Simulation summary

Compound & Space group & System & Functional & Remark & Result & measured \\
\hline
ordered ScTe0.5Se0.5(11-20) surface & P63/mmc, #194 & 3.9 Å film & r²SCAN & - & surface formation energy 0.59 J/m2 & - \\
W-Ru-Ni compound WRu2Ni2 & Fmm2, #42 & - & optB88-vdW & - & density of states within about 0.4 eV of the Fermi energy 1.291 states/eV per atom & - \\
Ba2CrNbO6 & Fm-3m & - & r²SCAN & not the ground state & shear modulus (VRH average) 109.7 GPa; VRH-averaged elastic modulus E 271.7 GPa; stiffness matrix element C11 314.4 GPa; stiffness matrix element C12 102.7 GPa; stiffness matrix element C44 112.3 GPa; largest atomic spin magnetic moment 2.784 Bohr magnetons & - \\
ordered Rb3Ta0.5Nb0.5Se3Te & Cm, #8 & - & HSE06 & - & E_form -1.17 eV per atom & - \\
Ti2CrCo & Fm-3m & neutral Ti-on-Co antisite, 32-atom cell & PBEsol & - & total spin moment per cell 0.001 Bohr magnetons; largest atomic spin magnetic moment 0.000 Bohr magnetons & - \\
LiMgBN2 & I-4m2 & (100) surface, 11.3 Å film & HSEsol & - & ionisation energy 5.57 eV & - \\
CaY2O2 & I4/mmm & (100) surface, 3.9 Å film & HSE06 & - & vacuum work function 2.72 eV & - \\
Sr-Ag-Ga compound Sr2Ag5Ga3 & P-4m2, #115 & neutral antisite Ga on the Ag sublattice (site 2 of 4), 30-atom cell, from the pure elements & r²SCAN+D4 & doubtful: it includes the strain energy of another functional's geometry & defect formation energy -0.20 eV & - \\
strontium chromium fluoride (SrCrF6) & R-3m, #166 & (11-20) surface plane, 3.6 Å film & vdW-DF2 & - & net magnetization 0.25 μ_B/atom & - \\
ScSbSe3 & P21/m, #11 & sheet, 1 layer & rVV10 & - & calculated lowest direct band-gap energy E_dir 1.181 eV & - \\
Hf4C2SiGe & P-6m2 & - & rev-vdW-DF2 & - & calculated energy band gap 0.00 eV & - \\
strontium iron rhodium arsenide (SrFeRhAs2) & I-4m2, #119 & (100) surface plane, 7.9 Å film & PBEsol & doubtful & vacuum work function 3.95 eV & - \\
Ti6CO2 & Pnnm & neutral C interstitial, 36-atom cell & optB88-vdW & doubtful: a label or description may not fit the structure that was computed & density of states within about 0.4 eV of the Fermi energy 0.702 states/eV per atom & - \\
AmSb & R-3m & Pb substituting for Sb, 1 in 14 & MS-PBEl & - & density of states within about 0.4 eV of the Fermi energy 2.370 states/eV per atom; total spin moment per cell 0.000 Bohr magnetons; largest atomic spin magnetic moment 6.513 Bohr magnetons & - \\
ordered Cd2Sn0.5Ge0.5O4 & C2/m, #12 & neutral O vacancy defect (next to 1 Ge), 28-atom cell, from the pure elements & MACE-MPA-0 (machine-learned potential) & - & defect formation energy 2.85 eV & - \\
ordered Ga0.4Al0.6N(001) surface & I4/mmm, #139 & 10.3 Å film & LDA & - & calculated lowest direct band-gap energy E_dir 2.863 eV & Ga0.4Al0.6N (alloy, P63mc): band gap = 5.0 eV (film, 10 K, band-edge photoluminescence peak) \\